Simulation summary

crystal, symmetry, case, method, remark, result, experimental value
trigonal CsInW₂O₈, P3̄m1, -, r2SCAN meta-GGA, -, ρ 5.04 g/cm³; energy relative to competing phases 25 meV/atom; E_coh 5.74 eV/atom, -
tetragonal Ta₁₀O₁₁, P4/mmm, -, r2SCAN meta-GGA, -, bulk modulus 191 GPa, -
stannite Cu₂CdSiTe₄, I4̄2m, Hᵢ, "the study of a defect (r2SCAN+rVV10, against HSE06's band edges)", -, mid-gap defect formation energy in the most favourable chemical-potential limit 1.57 eV, -
hexagonal Ni₂GaSi, P6̄m2, -, r2SCAN meta-GGA, -, bulk modulus 167 GPa, -
tetragonal CaLa₂Gd₂MgSi₂O₁₂, I4₁/acd, -, HSE06 hybrid DFT, -, calculated VBM–CBM gap 4.45 eV, -
orthorhombic BeScAlO₄, Pnma, -, r2SCAN meta-GGA, -, calculated VBM–CBM gap 4.17 eV, -
triclinic Pt₂Br₃F₅, P1̄, -, rev-vdW-DF2, -, mean atomic volume 18.8 Å^3/atom, -
trigonal Lu₃Hf₂TiC₄, P3̄m1, dilute O dopant, r2SCAN meta-GGA, -, heat of solution of oxygen on the carbon sublattice -7.28 eV; solution energy of O on the C site at saturation -0.67 eV; relaxation volume of O on the C site -5.6 Å^3, -
monoclinic BiSb₃S₆, P2₁/m, -, r2SCAN+rVV10, -, bulk modulus 32 GPa, -
trigonal Ge₃B₇As₃N₇, P3̄, -, HSE06 hybrid DFT, -, calculated minimum vertical gap between the valence and conduction bands 1.61 eV; calculated band gap with SOC 1.14 eV, -
Mg5Zn4O9, P-3m1, -, HSE06 hybrid DFT, -, calculated minimum vertical gap between the valence and conduction bands 4.60 eV, -
TaW2Pd, P4/nmm, (001) surface, RPBE, "on (001), next to Pd", RPBE energy barrier for dissociative chemisorption of H₂O(g) 1.01 eV; dissociation barrier of adsorbed H₂O (RPBE) 1.14 eV; RPBE transition-state energy for H₂O dissociation 1.01 eV, -
Ni5Al4Sb2, P-3m1, -, r2SCAN meta-GGA, -, magnetic moment 0.00 μB/atom, -
cubic Tl₃AsTe₃, P2₁3, -, HSE06 hybrid DFT, -, calculated VBM–CBM gap 0.89 eV, -
orthorhombic CsCu₆O₈, Immm, -, r2SCAN meta-GGA, -, formation enthalpy -0.73 eV/atom, -
tetragonal Ba₃Hf₂O₇, I4/mmm, -, r2SCAN meta-GGA, -, ρ 7.70 g/cm³; energy relative to competing phases -1 meV/atom; E_coh 6.75 eV/atom, -
Ac2MgHfTe6, P21/c, -, r2SCAN+rVV10, -, mean atomic volume 31.6 Å^3/atom, -
NiAg6Au17, P-62m, -, r2SCAN meta-GGA, the magnetic order is undecided, magnetic moment 0.01 μB/atom, -
(010)-oriented orthorhombic TaMoBC surface, Cmcm, -, r2SCAN meta-GGA, "on (010), O next to Ta, H to C", r2SCAN energy of H₂O fragments coadsorbed on neighboring sites -0.80 eV, -
TaFe2Be3, P6/mmm, -, GGA-PBEsol, -, ρ 8.58 g/cm³; energy relative to competing phases 130 meV/atom; density of states at the Fermi level 0.74 per eV per atom, -
orthorhombic Mg₄Si₇O₁₈, Cccm, -, r2SCAN meta-GGA, -, formation enthalpy -2.98 eV/atom, -
YSiO, R-3m, (10-14) surface, r2SCAN meta-GGA, "on (10−14), with the saddle 0.01 eV below the gas", r2SCAN activation energy for NH₃ dissociation from the gas phase 0.00 eV, -
(211)-oriented orthorhombic LaReB₄ surface, Pbam, -, r2SCAN+rVV10, -, vacuum work function 3.68 eV, -
tetragonal BaCaFe₂O₅, P4/mmm, -, r2SCAN+U, -, largest local moment 3.76 μB; J_s 0.00 T; energy gain of the FM state over the most stable alternative spin configuration -309 meV per magnetic atom, -
triclinic ordered W₀.₅Mo₀.₅O₃, P1̄, -, r2SCAN+U+rVV10, -, mean atomic volume 12.7 Å^3/atom, -
trigonal Al₇Cr₃Te₁₄, P3, -, r2SCAN+rVV10, -, ρ 4.91 g/cm³; energy relative to competing phases 25 meV/atom; E_coh 3.50 eV/atom; density of states at the Fermi level 0.22 per eV per atom, -
monoclinic Ag₃PaO₄, C2/m, -, HSE06 hybrid DFT, -, calculated VBM–CBM gap 1.89 eV, -
(121)-oriented orthorhombic Ra₃SiO surface, Pnma, -, r2SCAN+rVV10, -, γ_surf 0.54 J/m², -
orthorhombic Li₃Cd₂SbO₆, Fddd, -, r2SCAN meta-GGA, -, magnetic moment 0.00 μB/atom, -
vigezzite (calcium metaniobate), -, -, r2SCAN meta-GGA, -, formation enthalpy -3.13 eV/atom, "CaNb2O6 (Pbcn): formation enthalpy = -2664 kJ/mol, or -3.068 eV/atom (powder, 298.15 K)"
orthorhombic aluminum molybdate, -, -, HSE06 hybrid DFT, -, calculated VBM–CBM gap 5.27 eV, -
rhombohedral Hf₂Co₃Be, R3̄m, -, r2SCAN meta-GGA, -, ρ 11.34 g/cm³; energy relative to competing phases 126 meV/atom; E_coh 5.38 eV/atom; density of states at the Fermi level 0.69 per eV per atom, -